Calculated properties

## Ta₂LuYN₄ (P3̄m1), m/n superlattice, m = 1, n = 1
TM results
theoretical energy gap: 0.00 eV

## GaCoRhMn (F4̄3m)
HSE06 hybrid DFT results
total magnetic moment per atom: 1.27 μB/atom
experimental value: GaCoRhMn (alloy, Fm-3m): saturation moment per atom = 0.8475 μB (5 K, SQUID magnetometry)

## Sn2SeS (P-1), 2 + 2 superlattice
rev-vdW-DF2 results
remark: doubtful
direction-averaged hole mass mh (harmonic mean): 0.127 mₑ

## BiTa₂Zr₄Sb (P4/mmm), m/n superlattice, m = 1, n = 1
DFT (PBEsol) results
cell volume per atom: 20.8 Å³/atom

## Hg₂ZnSSe₂ (Cmc2₁)
PBEsol+D3 results
remark: doubtful: it includes the strain energy of another functional's geometry
ΔEf: -0.33 eV atom⁻¹

## Pd₂IrFeLa₂Sb₄ (P4mm), m/n superlattice, m = 1, n = 1
r2SCAN meta-GGA results
density ρ: 9.351 g/cm3
average nearest-neighbor distance ⟨dNN⟩: 2.742 Å
a: 4.598 Å
c-axis lattice parameter: 10.30 Å
mean Ir–neighbor distance (5 nearest neighbors): 2.628 Å
mean Fe–neighbor distance (5 nearest neighbors): 2.517 Å

## Pb₂RuFeNb₂Li₂ (P4̄m2), m/n superlattice, m = 1, n = 1
r2SCAN meta-GGA results
cell volume per atom: 15.7 Å³/atom

## Li₂RbTlTe₂ (P4mm)
CAM-B3LYP results
theoretical energy gap: 4.46 eV